Relaxed structures from a DFT study of Ir on Ti's site in TiO2 (I41/amd)

They can include metastable forms and reference structures, such as a clean host or a free molecule. Learned potentials proposed many of the starting structures, and made any amorphous part.

A periodic cell (IrO48Ti23, charge +2, net moment 3 μB), relaxed in HSE06 with forces of up to 0.12 eV/Å left:
72
Lattice="0 0 9.58 -7.5551 7.5551 0 -9.4438 -1.8888 4.79" pbc="T T T"
Ti -3.847 2.84 1.148
Ti -7.548 6.545 1.249
O -5.677 2.84 1.604
O -9.446 6.616 1.625
O -3.765 2.834 3.142
O -7.557 2.804 3.178
O -11.329 6.6 3.175
O -7.558 6.573 3.183
Ti -5.66 -0.956 3.593
Ti -5.692 2.84 3.601
Ti -9.458 2.923 3.556
Ti -9.455 6.637 3.584
O -5.628 0.947 4
O -1.862 0.945 4.007
O -13.214 4.721 4.007
O -9.444 4.709 4.041
O -5.658 4.718 4.01
O -9.44 0.944 4.084
O -9.444 -0.93 5.63
O -5.669 -0.945 5.562
O -13.23 2.833 5.563
O -9.447 2.819 5.632
O -5.67 2.834 5.56
O -9.449 6.62 5.581
Ti -5.599 0.937 5.939
Ir -9.446 0.946 5.99
Ti -1.875 0.955 5.99
Ti -13.22 4.721 5.987
Ti -5.67 4.717 5.988
Ti -9.45 4.788 6.04
O -11.318 0.945 6.341
O -7.57 0.946 6.344
O -3.769 0.948 6.393
O -15.109 4.724 6.412
O -11.334 4.732 6.412
O -7.554 4.73 6.416
O -9.444 0.94 7.896
O -5.678 0.933 7.934
O -1.886 0.956 7.968
O -13.22 4.714 7.968
O -9.44 4.744 7.974
O -5.668 4.72 7.966
Ti -7.468 0.926 8.42
Ti -3.754 0.938 8.389
Ti -11.42 0.961 8.422
Ti -15.099 4.711 8.381
Ti -11.345 4.732 8.383
Ti -7.545 4.696 8.376
O -7.564 -0.944 8.795
O -11.311 2.829 8.797
O -7.566 2.83 8.798
O -3.801 2.829 8.789
O -11.33 6.612 8.799
O -7.545 6.621 8.829
O -11.347 0.946 10.342
O -7.557 0.942 10.342
O -3.788 0.944 10.348
O -15.113 4.723 10.362
O -11.343 4.722 10.362
O -7.56 4.714 10.371
Ti -7.527 -0.973 10.778
Ti -7.567 2.82 10.776
Ti -11.358 2.86 10.778
Ti -11.328 6.615 10.777
O -9.441 -0.948 11.214
O -5.668 -0.941 11.193
O -13.221 2.842 11.194
O -9.447 2.853 11.213
O -7.556 -0.936 12.76
O -11.329 2.81 12.758
Ti -9.429 -1.035 13.137
Ti -13.228 2.845 13.171

A periodic cell (IrO48Ti23, charge +1, net moment 2 μB), relaxed in HSE06 with forces of up to 0.25 eV/Å left:
72
Lattice="0 0 9.58 -7.5551 7.5551 0 -9.4438 -1.8888 4.79" pbc="T T T"
Ti -3.823 2.837 1.164
Ti -7.553 6.584 1.248
O -5.667 2.836 1.604
O -9.453 6.612 1.627
O -3.741 2.836 3.132
O -7.543 2.826 3.177
O -11.337 6.602 3.176
O -7.557 6.595 3.184
Ti -5.67 -0.952 3.594
Ti -5.655 2.84 3.591
Ti -9.439 2.926 3.573
Ti -9.461 6.638 3.593
O -9.442 0.943 4.046
O -5.638 0.948 3.999
O -1.894 0.942 4.012
O -13.215 4.72 4.009
O -9.44 4.728 4.021
O -5.648 4.717 4.011
O -9.441 -0.984 5.603
O -5.681 -0.945 5.563
O -13.217 2.833 5.564
O -5.664 2.834 5.56
O -9.446 2.872 5.605
O -9.444 6.62 5.579
Ir -9.449 0.945 5.953
Ti -5.63 0.942 5.956
Ti -1.883 0.937 5.994
Ti -13.221 4.722 5.989
Ti -9.446 4.75 6.04
Ti -5.667 4.716 5.992
O -11.302 0.942 6.318
O -7.586 0.95 6.324
O -3.781 0.95 6.395
O -15.105 4.706 6.418
O -11.338 4.745 6.417
O -7.547 4.733 6.419
O -5.701 0.933 7.926
O -9.445 0.943 7.984
O -1.899 0.937 7.966
O -13.22 4.716 7.97
O -9.44 4.725 7.975
O -5.659 4.717 7.968
Ti -7.556 0.928 8.417
Ti -3.788 0.937 8.379
Ti -11.332 0.957 8.424
Ti -15.098 4.713 8.385
Ti -11.345 4.729 8.387
Ti -7.538 4.694 8.384
O -7.546 -0.954 8.802
O -11.332 2.841 8.805
O -7.541 2.833 8.802
O -3.793 2.827 8.787
O -11.34 6.613 8.8
O -7.549 6.603 8.809
O -11.326 0.947 10.345
O -7.575 0.942 10.343
O -3.792 0.944 10.349
O -15.113 4.719 10.366
O -11.341 4.727 10.367
O -7.56 4.713 10.367
Ti -7.541 -0.967 10.779
Ti -7.562 2.836 10.779
Ti -11.345 2.856 10.781
Ti -11.332 6.617 10.78
O -9.447 -0.95 11.208
O -5.674 -0.936 11.195
O -13.216 2.837 11.196
O -9.442 2.854 11.208
O -7.559 -0.951 12.758
O -11.325 2.827 12.758
Ti -9.443 -1.039 13.152
Ti -13.216 2.84 13.172

A periodic cell (IrO48Ti23, net moment 1 μB), relaxed in HSE06 with forces of up to 0.22 eV/Å left:
72
Lattice="0 0 9.58 -7.5551 7.5551 0 -9.4438 -1.8888 4.79" pbc="T T T"
Ti -3.784 2.837 1.163
Ti -7.558 6.618 1.213
O -5.685 2.841 1.617
O -9.456 6.6 1.623
O -7.557 2.837 3.177
O -3.798 2.834 3.186
O -11.332 6.608 3.174
O -7.558 6.607 3.177
Ti -5.659 -0.954 3.592
Ti -9.45 2.834 3.584
Ti -5.693 2.847 3.593
Ti -9.446 6.603 3.597
O -9.44 0.941 4
O -5.669 0.946 4.007
O -1.889 0.937 4.007
O -13.216 4.718 4.001
O -9.448 4.709 4.019
O -5.675 4.729 4.007
O -9.444 -0.965 5.607
O -5.651 -0.952 5.556
O -13.247 2.844 5.557
O -9.445 2.86 5.607
O -5.654 2.85 5.562
O -9.444 6.614 5.57
Ti -5.666 0.946 5.952
Ti -1.896 0.942 5.985
Ir -9.452 0.95 6.031
Ti -13.223 4.724 5.984
Ti -9.447 4.72 6.003
Ti -5.673 4.726 5.986
O -11.415 0.941 6.397
O -7.481 0.95 6.396
O -3.767 0.944 6.406
O -15.105 4.721 6.415
O -11.342 4.731 6.414
O -7.548 4.746 6.414
O -9.441 0.942 7.938
O -5.639 0.934 7.976
O -1.879 0.93 7.967
O -13.218 4.715 7.969
O -9.436 4.711 7.966
O -5.662 4.712 7.965
Ti -11.416 0.94 8.39
Ti -7.466 0.941 8.388
Ti -3.744 0.924 8.381
Ti -15.105 4.723 8.379
Ti -11.333 4.714 8.381
Ti -7.547 4.725 8.387
O -7.548 -0.943 8.794
O -11.329 2.825 8.796
O -7.542 2.834 8.797
O -3.763 2.826 8.797
O -11.311 6.597 8.796
O -7.543 6.618 8.811
O -7.551 0.948 10.35
O -11.352 0.945 10.351
O -3.801 0.932 10.351
O -15.112 4.733 10.359
O -11.342 4.716 10.358
O -7.566 4.724 10.361
Ti -7.547 -0.948 10.776
Ti -11.344 2.839 10.777
Ti -7.552 2.84 10.77
Ti -11.331 6.612 10.774
O -9.443 -0.928 11.21
O -5.669 -0.945 11.192
O -13.225 2.846 11.192
O -9.451 2.829 11.21
O -7.544 -0.955 12.753
O -11.337 2.831 12.752
Ti -9.428 -0.949 13.162
Ti -13.221 2.837 13.169

A periodic cell (IrO48Ti23, charge -1), relaxed in HSE06:
72
Lattice="0 0 9.58 -7.5551 7.5551 0 -9.4438 -1.8888 4.79" pbc="T T T"
Ti -3.775 2.833 1.178
Ti -7.561 6.618 1.215
O -5.688 2.834 1.62
O -9.462 6.592 1.622
O -7.558 2.844 3.183
O -3.793 2.842 3.179
O -11.342 6.612 3.176
O -7.559 6.615 3.18
Ti -5.67 -0.946 3.594
Ti -9.439 2.831 3.606
Ti -5.664 2.842 3.588
Ti -9.453 6.608 3.598
O -9.445 0.942 3.956
O -5.667 0.948 4.004
O -1.906 0.948 3.999
O -13.217 4.721 4.004
O -9.45 4.734 4.005
O -5.671 4.732 4.01
O -9.446 -1.027 5.601
O -5.657 -0.954 5.557
O -13.24 2.844 5.558
O -9.445 2.917 5.603
O -5.645 2.852 5.562
O -9.436 6.632 5.562
Ir -9.446 0.945 5.993
Ti -5.672 0.95 5.972
Ti -1.892 0.943 5.988
Ti -13.222 4.723 5.987
Ti -9.444 4.716 6.004
Ti -5.667 4.725 5.989
O -11.419 0.939 6.376
O -3.756 0.947 6.409
O -7.471 0.952 6.375
O -15.1 4.706 6.418
O -11.343 4.748 6.417
O -7.538 4.75 6.413
O -9.441 0.945 8.033
O -5.65 0.931 7.968
O -1.885 0.925 7.97
O -13.22 4.716 7.972
O -9.44 4.708 7.97
O -5.656 4.709 7.966
Ti -11.335 0.938 8.366
Ti -7.552 0.941 8.371
Ti -3.778 0.931 8.378
Ti -15.106 4.725 8.38
Ti -11.334 4.714 8.383
Ti -7.545 4.718 8.386
O -7.539 -0.95 8.795
O -11.337 2.837 8.796
O -7.53 2.83 8.793
O -3.766 2.829 8.795
O -11.318 6.601 8.8
O -7.542 6.598 8.794
O -11.339 0.949 10.348
O -7.56 0.94 10.348
O -3.808 0.927 10.352
O -15.109 4.729 10.361
O -11.343 4.716 10.36
O -7.568 4.702 10.354
Ti -7.555 -0.942 10.778
Ti -11.332 2.83 10.777
Ti -7.552 2.837 10.777
Ti -11.334 6.611 10.777
O -9.439 -0.935 11.206
O -5.672 -0.946 11.194
O -13.217 2.845 11.195
O -9.449 2.832 11.207
O -7.549 -0.957 12.757
O -11.337 2.837 12.757
Ti -9.444 -0.956 13.182
Ti -13.214 2.835 13.172

A periodic cell (IrO48Ti23, charge +5), relaxed in DD-RSH-CAM with forces of up to 0.28 eV/Å left:
72
Lattice="0 0 9.58 -7.5551 7.5551 0 -9.4438 -1.8888 4.79" pbc="T T T"
Ti -4.007 2.858 1.138
Ti -7.53 6.383 1.26
O -5.73 2.833 1.604
O -9.415 6.657 1.625
O -3.758 2.842 3.094
O -7.582 2.764 3.17
O -7.551 6.525 3.176
O -11.301 6.606 3.162
Ti -9.49 2.985 3.479
Ti -5.626 -0.964 3.596
Ti -5.732 2.819 3.634
Ti -9.432 6.672 3.553
O -5.584 0.941 4.008
O -1.809 0.972 4.013
O -13.216 4.72 4.025
O -5.659 4.69 4.024
O -9.441 0.948 4.112
O -9.452 4.704 4.088
O -5.676 -0.931 5.567
O -9.455 -0.788 5.601
O -9.43 2.678 5.602
O -13.219 2.822 5.567
O -5.721 2.803 5.561
O -9.455 6.676 5.578
Ti -5.44 0.92 5.926
Ir -9.442 0.943 5.985
Ti -1.826 1.01 5.99
Ti -13.221 4.722 5.988
Ti -5.683 4.703 5.987
Ti -9.47 4.951 6.048
O -7.717 0.921 6.371
O -11.172 0.962 6.371
O -3.718 0.961 6.393
O -15.124 4.737 6.409
O -11.322 4.713 6.408
O -7.587 4.692 6.415
O -9.447 0.941 7.863
O -5.682 0.927 7.884
O -13.22 4.716 7.947
O -1.858 0.993 7.959
O -5.694 4.719 7.953
O -9.446 4.794 7.965
Ti -7.565 4.659 8.344
Ti -3.713 0.957 8.422
Ti -15.091 4.679 8.38
Ti -11.351 4.762 8.381
Ti -7.405 0.893 8.494
Ti -11.483 0.991 8.498
O -7.57 -0.958 8.808
O -11.311 2.843 8.81
O -7.615 2.801 8.803
O -3.847 2.833 8.799
O -11.332 6.638 8.813
O -7.539 6.625 8.878
O -7.524 0.919 10.351
O -11.375 0.97 10.354
O -3.74 0.976 10.351
O -15.109 4.702 10.352
O -11.345 4.744 10.352
O -7.561 4.66 10.371
Ti -7.473 -1.029 10.778
Ti -7.618 2.768 10.776
Ti -11.415 2.918 10.777
Ti -11.315 6.629 10.776
O -9.42 -0.98 11.205
O -5.647 -0.947 11.206
O -13.244 2.845 11.206
O -9.47 2.879 11.202
O -7.544 -0.93 12.749
O -11.34 2.812 12.749
Ti -9.396 -1.097 13.064
Ti -13.259 2.852 13.174

A periodic cell (IrO48Ti23, charge +4, net moment 1 μB), relaxed in DD-RSH-CAM with forces of up to 0.30 eV/Å left:
72
Lattice="0 0 9.58 -7.5551 7.5551 0 -9.4438 -1.8888 4.79" pbc="T T T"
Ti -3.859 2.851 1.12
Ti -7.533 6.377 1.258
O -5.7 2.818 1.608
O -9.424 6.624 1.62
O -7.599 2.745 3.169
O -3.846 2.846 3.164
O -7.556 6.534 3.169
O -11.313 6.613 3.153
Ti -9.491 3.013 3.423
Ti -9.447 6.691 3.546
Ti -5.628 -0.965 3.59
Ti -5.749 2.837 3.612
O -5.636 0.938 4.02
O -1.849 0.983 3.989
O -13.213 4.722 3.999
O -5.694 4.713 4.007
O -9.457 4.704 4.076
O -9.445 0.968 4.154
O -5.634 -0.952 5.549
O -13.265 2.841 5.544
O -5.679 2.831 5.544
O -9.461 6.678 5.56
O -9.447 -0.851 5.801
O -9.444 2.767 5.829
Ti -5.582 0.926 5.912
Ti -1.904 1.036 5.976
Ti -13.223 4.719 5.976
Ti -5.672 4.71 5.967
Ir -9.443 0.888 6.06
Ti -9.465 4.95 6.053
O -7.518 0.942 6.442
O -11.369 0.979 6.439
O -3.746 0.96 6.4
O -15.122 4.74 6.403
O -11.316 4.683 6.399
O -7.58 4.685 6.407
O -13.218 4.719 7.938
O -5.688 4.717 7.941
O -9.446 0.933 7.954
O -5.596 0.927 7.958
O -1.841 1.025 7.955
O -9.438 4.809 7.967
Ti -7.555 4.641 8.338
Ti -7.317 0.9 8.406
Ti -3.695 0.938 8.4
Ti -11.572 0.987 8.408
Ti -15.094 4.698 8.37
Ti -11.35 4.743 8.375
O -7.561 -0.943 8.79
O -11.314 2.831 8.792
O -7.586 2.795 8.784
O -3.796 2.838 8.808
O -11.305 6.621 8.796
O -7.537 6.634 8.87
O -7.534 0.918 10.345
O -3.761 0.948 10.337
O -11.367 0.968 10.347
O -15.099 4.716 10.337
O -11.358 4.728 10.334
O -7.543 4.656 10.353
Ti -7.487 -0.997 10.758
Ti -7.535 2.735 10.763
Ti -11.401 2.88 10.754
Ti -11.327 6.622 10.757
O -9.426 -1.017 11.193
O -5.654 -0.951 11.196
O -13.235 2.848 11.195
O -9.461 2.917 11.183
O -11.334 2.795 12.748
O -7.554 -0.906 12.752
Ti -9.395 -1.113 13.016
Ti -13.259 2.853 13.167

A periodic cell (IrO48Ti23, charge +2, net moment 3 μB), relaxed in DD-RSH-CAM with forces of up to 0.16 eV/Å left:
72
Lattice="0 0 9.58 -7.5551 7.5551 0 -9.4438 -1.8888 4.79" pbc="T T T"
Ti -3.848 2.839 1.146
Ti -7.548 6.545 1.25
O -5.678 2.839 1.614
O -9.445 6.612 1.635
O -3.766 2.835 3.132
O -7.559 2.813 3.169
O -11.33 6.603 3.165
O -7.558 6.577 3.175
Ti -5.66 -0.956 3.592
Ti -5.692 2.841 3.601
Ti -9.457 2.928 3.557
Ti -9.456 6.637 3.584
O -5.633 0.948 4.008
O -1.87 0.947 4.017
O -13.216 4.721 4.018
O -5.66 4.719 4.02
O -9.44 0.944 4.098
O -9.445 4.71 4.051
O -5.666 2.833 5.549
O -9.444 -0.929 5.618
O -5.665 -0.944 5.552
O -13.232 2.832 5.552
O -9.447 2.817 5.62
O -9.449 6.621 5.57
Ti -5.598 0.937 5.937
Ir -9.446 0.946 5.991
Ti -1.876 0.953 5.99
Ti -13.22 4.721 5.987
Ti -5.668 4.719 5.988
Ti -9.45 4.789 6.041
O -11.317 0.945 6.353
O -7.571 0.946 6.356
O -3.768 0.947 6.404
O -15.11 4.72 6.422
O -11.333 4.733 6.422
O -7.554 4.731 6.426
O -9.445 0.941 7.883
O -5.677 0.934 7.924
O -1.884 0.951 7.959
O -13.221 4.716 7.958
O -9.44 4.744 7.966
O -5.668 4.721 7.956
Ti -7.462 0.927 8.419
Ti -3.753 0.937 8.389
Ti -11.426 0.96 8.421
Ti -15.098 4.711 8.381
Ti -11.345 4.731 8.383
Ti -7.544 4.696 8.375
O -7.559 -0.941 8.805
O -11.319 2.827 8.807
O -7.562 2.829 8.807
O -3.8 2.829 8.797
O -11.331 6.612 8.809
O -7.546 6.621 8.839
O -11.35 0.945 10.332
O -7.551 0.943 10.332
O -3.789 0.944 10.338
O -15.11 4.724 10.351
O -11.343 4.72 10.351
O -7.558 4.713 10.36
Ti -7.528 -0.972 10.778
Ti -7.566 2.822 10.777
Ti -11.357 2.859 10.778
Ti -11.33 6.613 10.777
O -9.442 -0.953 11.224
O -5.669 -0.944 11.203
O -13.22 2.842 11.204
O -9.446 2.854 11.223
O -11.327 2.819 12.749
O -7.558 -0.941 12.75
Ti -9.429 -1.04 13.138
Ti -13.228 2.845 13.171

A periodic cell (IrO48Ti23, charge +1, net moment 2 μB), relaxed in DD-RSH-CAM with forces of up to 0.35 eV/Å left:
72
Lattice="0 0 9.58 -7.5551 7.5551 0 -9.4438 -1.8888 4.79" pbc="T T T"
Ti -3.824 2.836 1.163
Ti -7.553 6.583 1.247
O -5.667 2.836 1.615
O -9.452 6.611 1.637
O -3.738 2.836 3.122
O -7.544 2.833 3.167
O -11.337 6.606 3.166
O -7.557 6.596 3.174
Ti -5.669 -0.952 3.593
Ti -5.654 2.841 3.59
Ti -9.44 2.926 3.574
Ti -9.459 6.636 3.593
O -5.641 0.948 4.008
O -1.894 0.942 4.022
O -13.217 4.72 4.02
O -9.442 4.727 4.03
O -5.648 4.718 4.02
O -9.442 0.943 4.056
O -5.661 2.834 5.549
O -9.441 -0.983 5.593
O -5.677 -0.944 5.553
O -13.218 2.831 5.554
O -9.444 2.871 5.595
O -9.447 6.619 5.569
Ir -9.45 0.945 5.954
Ti -5.63 0.942 5.955
Ti -1.884 0.936 5.994
Ti -13.221 4.722 5.989
Ti -5.666 4.718 5.991
Ti -9.446 4.751 6.038
O -11.298 0.944 6.329
O -7.589 0.949 6.335
O -3.781 0.948 6.406
O -15.105 4.707 6.427
O -11.337 4.742 6.426
O -7.547 4.731 6.428
O -5.704 0.934 7.916
O -9.446 0.943 7.985
O -1.898 0.933 7.957
O -13.22 4.718 7.959
O -9.44 4.727 7.965
O -5.66 4.717 7.957
Ti -7.558 0.93 8.416
Ti -3.789 0.936 8.378
Ti -11.33 0.956 8.424
Ti -15.098 4.714 8.385
Ti -11.344 4.728 8.386
Ti -7.539 4.696 8.384
O -7.547 -0.952 8.812
O -11.333 2.839 8.815
O -7.543 2.833 8.812
O -3.793 2.827 8.796
O -11.342 6.612 8.81
O -7.549 6.604 8.819
O -11.327 0.946 10.337
O -7.57 0.943 10.335
O -3.791 0.945 10.339
O -15.11 4.72 10.356
O -11.34 4.726 10.356
O -7.557 4.714 10.357
Ti -7.542 -0.966 10.779
Ti -7.562 2.838 10.779
Ti -11.344 2.856 10.781
Ti -11.333 6.616 10.78
O -9.447 -0.957 11.219
O -5.674 -0.939 11.205
O -13.215 2.837 11.206
O -9.441 2.856 11.219
O -7.56 -0.955 12.749
O -11.324 2.834 12.748
Ti -9.443 -1.039 13.153
Ti -13.217 2.84 13.171

A periodic cell (IrO48Ti23, net moment 1 μB), relaxed in DD-RSH-CAM:
72
Lattice="0 0 9.58 -7.5551 7.5551 0 -9.4438 -1.8888 4.79" pbc="T T T"
Ti -3.787 2.834 1.164
Ti -7.557 6.612 1.212
O -5.684 2.839 1.628
O -9.453 6.599 1.632
O -7.561 2.838 3.169
O -3.801 2.835 3.178
O -11.335 6.607 3.165
O -7.559 6.609 3.167
Ti -5.661 -0.953 3.591
Ti -9.452 2.833 3.582
Ti -5.694 2.847 3.593
Ti -9.448 6.605 3.596
O -9.445 0.943 3.997
O -5.669 0.947 4.018
O -1.894 0.941 4.016
O -13.217 4.721 4.013
O -9.448 4.712 4.028
O -5.676 4.731 4.018
O -5.65 -0.954 5.547
O -13.245 2.842 5.548
O -9.445 -0.974 5.591
O -5.654 2.848 5.553
O -9.447 2.863 5.591
O -9.443 6.614 5.559
Ir -9.443 0.945 6.032
Ti -5.658 0.945 5.954
Ti -1.893 0.941 5.985
Ti -13.222 4.722 5.986
Ti -9.444 4.722 6.003
Ti -5.67 4.724 5.987
O -11.418 0.943 6.41
O -7.47 0.949 6.411
O -3.761 0.943 6.418
O -15.105 4.721 6.424
O -11.338 4.73 6.423
O -7.547 4.742 6.422
O -9.444 0.943 7.933
O -5.641 0.935 7.969
O -1.883 0.931 7.957
O -13.22 4.717 7.959
O -9.439 4.712 7.957
O -5.664 4.716 7.955
Ti -11.418 0.942 8.389
Ti -7.468 0.942 8.388
Ti -3.749 0.928 8.383
Ti -15.106 4.725 8.379
Ti -11.335 4.716 8.381
Ti -7.549 4.727 8.386
O -7.545 -0.941 8.805
O -11.334 2.827 8.805
O -7.54 2.834 8.807
O -3.766 2.83 8.807
O -11.314 6.6 8.808
O -7.545 6.619 8.818
O -11.35 0.943 10.342
O -7.548 0.945 10.342
O -3.797 0.929 10.342
O -15.111 4.731 10.348
O -11.34 4.714 10.348
O -7.564 4.719 10.349
Ti -7.545 -0.949 10.777
Ti -11.342 2.837 10.777
Ti -7.551 2.836 10.773
Ti -11.33 6.609 10.776
O -9.44 -0.932 11.216
O -5.667 -0.947 11.201
O -13.223 2.844 11.202
O -9.449 2.829 11.216
O -7.547 -0.954 12.743
O -11.34 2.833 12.743
Ti -9.431 -0.946 13.162
Ti -13.224 2.84 13.169

A periodic cell (IrO48Ti23, charge -1), relaxed in DD-RSH-CAM with forces of up to 0.11 eV/Å left:
72
Lattice="0 0 9.58 -7.5551 7.5551 0 -9.4438 -1.8888 4.79" pbc="T T T"
Ti -3.778 2.833 1.182
Ti -7.56 6.615 1.211
O -5.689 2.833 1.631
O -9.461 6.593 1.63
O -7.56 2.844 3.173
O -3.797 2.841 3.173
O -11.342 6.615 3.166
O -7.558 6.616 3.167
Ti -5.669 -0.946 3.594
Ti -9.441 2.83 3.606
Ti -5.666 2.841 3.59
Ti -9.452 6.61 3.597
O -9.445 0.943 3.95
O -5.669 0.947 4.016
O -1.904 0.95 4.01
O -13.218 4.721 4.015
O -9.45 4.739 4.011
O -5.672 4.731 4.021
O -5.656 -0.955 5.548
O -13.239 2.843 5.549
O -9.445 -1.036 5.581
O -5.648 2.85 5.554
O -9.445 2.925 5.582
O -9.438 6.633 5.551
Ir -9.445 0.945 5.991
Ti -5.668 0.949 5.976
Ti -1.89 0.945 5.988
Ti -13.222 4.723 5.987
Ti -9.443 4.719 6
Ti -5.667 4.724 5.989
O -11.427 0.941 6.396
O -3.754 0.948 6.42
O -7.462 0.95 6.396
O -15.099 4.707 6.427
O -11.342 4.744 6.426
O -7.538 4.745 6.421
O -9.442 0.945 8.034
O -5.647 0.932 7.963
O -1.884 0.927 7.96
O -13.22 4.718 7.962
O -9.441 4.708 7.958
O -5.657 4.709 7.955
Ti -11.333 0.94 8.367
Ti -7.555 0.941 8.372
Ti -3.778 0.933 8.379
Ti -15.107 4.724 8.381
Ti -11.334 4.715 8.383
Ti -7.546 4.717 8.385
O -7.541 -0.951 8.806
O -11.338 2.838 8.807
O -7.534 2.829 8.804
O -3.766 2.83 8.806
O -11.319 6.602 8.81
O -7.543 6.594 8.799
O -11.338 0.949 10.342
O -7.557 0.939 10.342
O -3.803 0.927 10.344
O -7.566 4.7 10.343
O -15.108 4.727 10.351
O -11.342 4.717 10.35
Ti -7.555 -0.943 10.779
Ti -11.332 2.831 10.777
Ti -7.554 2.835 10.778
Ti -11.334 6.61 10.777
O -9.438 -0.94 11.213
O -5.67 -0.947 11.204
O -13.217 2.843 11.204
O -9.449 2.834 11.214
O -7.549 -0.957 12.747
O -11.339 2.838 12.747
Ti -9.443 -0.953 13.183
Ti -13.216 2.834 13.172

A periodic cell (IrO48Ti23, charge +3, net moment 2 μB), relaxed in HSE06 with forces of up to 0.35 eV/Å left:
72
Lattice="0 0 9.58 -7.5551 7.5551 0 -9.4438 -1.8888 4.79" pbc="T T T"
Ti -3.873 2.839 1.133
Ti -7.541 6.521 1.254
O -5.679 2.84 1.595
O -9.44 6.633 1.624
O -3.749 2.837 3.128
O -7.549 2.789 3.174
O -11.323 6.584 3.173
O -7.555 6.553 3.184
Ti -9.466 2.936 3.488
Ti -5.654 -0.965 3.593
Ti -5.695 2.834 3.609
Ti -9.454 6.646 3.566
O -5.598 0.941 3.996
O -1.857 0.942 4.009
O -13.221 4.716 4.006
O -5.648 4.71 4.011
O -9.44 0.976 4.087
O -9.444 4.691 4.07
O -9.453 -0.882 5.647
O -5.662 -0.949 5.565
O -13.213 2.826 5.565
O -5.701 2.819 5.56
O -9.447 6.636 5.592
O -9.447 2.764 5.722
Ti -5.55 0.925 5.924
Ir -9.437 0.968 5.998
Ti -1.856 0.989 5.998
Ti -13.22 4.717 5.988
Ti -5.683 4.71 5.987
Ti -9.455 4.867 6.048
O -11.282 0.917 6.318
O -7.607 0.904 6.307
O -3.76 0.949 6.391
O -15.111 4.742 6.408
O -11.327 4.707 6.407
O -7.568 4.696 6.413
O -9.438 0.94 7.907
O -5.696 0.937 7.916
O -1.888 0.976 7.972
O -13.221 4.711 7.963
O -5.676 4.731 7.963
O -9.441 4.788 7.984
Ti -7.466 0.91 8.442
Ti -3.752 0.932 8.393
Ti -11.421 0.959 8.429
Ti -15.097 4.702 8.383
Ti -11.346 4.73 8.381
Ti -7.553 4.687 8.374
O -7.563 -0.951 8.802
O -11.305 2.83 8.795
O -7.575 2.832 8.798
O -3.824 2.828 8.788
O -11.345 6.618 8.797
O -7.541 6.639 8.838
O -7.554 0.941 10.346
O -11.344 0.951 10.345
O -3.78 0.946 10.35
O -15.128 4.715 10.366
O -11.351 4.726 10.359
O -7.551 4.717 10.372
Ti -7.521 -0.989 10.782
Ti -7.552 2.811 10.769
Ti -11.388 2.877 10.77
Ti -11.333 6.619 10.774
O -9.437 -0.947 11.218
O -5.667 -0.944 11.194
O -13.231 2.833 11.186
O -9.448 2.884 11.206
O -7.555 -0.922 12.767
O -11.337 2.804 12.752
Ti -9.42 -1.038 13.134
Ti -13.241 2.845 13.171

A periodic cell (IrO48Ti23, charge +5), relaxed in DD-RSH-CAM with forces of up to 0.13 eV/Å left:
72
Lattice="0 0 9.58 -7.5551 7.5551 0 -9.4438 -1.8888 4.79" pbc="T T T"
Ti -3.978 2.849 1.138
Ti -7.527 6.401 1.247
O -5.73 2.831 1.607
O -9.425 6.626 1.623
O -3.812 2.847 3.124
O -7.612 2.748 3.186
O -11.309 6.634 3.161
O -7.551 6.557 3.159
Ti -9.496 3.074 3.442
Ti -9.438 6.712 3.539
Ti -5.63 -0.965 3.6
Ti -5.756 2.819 3.637
O -5.611 0.939 4.015
O -1.8 1.007 3.991
O -13.225 4.715 4.02
O -5.681 4.696 4.021
O -9.442 0.986 4.097
O -9.453 4.756 4.073
O -9.45 -0.891 5.617
O -5.65 -0.944 5.563
O -13.222 2.818 5.563
O -5.703 2.807 5.558
O -9.445 6.705 5.573
O -9.444 2.797 5.729
Ti -5.463 0.911 5.927
Ir -9.444 0.882 6.002
Ti -1.825 1.026 5.993
Ti -13.223 4.714 5.984
Ti -5.676 4.705 5.981
Ti -9.468 4.978 6.065
O -11.247 0.95 6.359
O -7.643 0.907 6.363
O -3.715 0.958 6.394
O -15.114 4.706 6.406
O -11.314 4.706 6.403
O -7.585 4.68 6.407
O -9.445 0.902 7.939
O -5.633 0.924 7.913
O -13.217 4.723 7.944
O -5.692 4.696 7.949
O -1.837 1.025 7.974
O -9.444 4.807 7.968
Ti -7.563 4.628 8.336
Ti -3.688 0.953 8.424
Ti -15.093 4.681 8.369
Ti -11.351 4.765 8.376
Ti -7.332 0.881 8.486
Ti -11.553 1.004 8.48
O -7.574 -0.953 8.796
O -11.306 2.84 8.795
O -7.628 2.777 8.788
O -3.828 2.833 8.804
O -11.308 6.632 8.809
O -7.532 6.578 8.838
O -3.767 0.962 10.348
O -15.106 4.704 10.346
O -11.365 4.737 10.344
O -7.5 0.916 10.353
O -11.394 0.979 10.35
O -7.551 4.657 10.36
Ti -7.479 -1.028 10.78
Ti -7.601 2.764 10.765
Ti -11.415 2.914 10.767
Ti -11.324 6.623 10.775
O -9.417 -0.993 11.206
O -5.656 -0.963 11.21
O -13.236 2.846 11.207
O -9.466 2.926 11.183
O -7.555 -0.922 12.763
O -11.328 2.806 12.76
Ti -9.391 -1.163 13.072
Ti -13.266 2.848 13.179
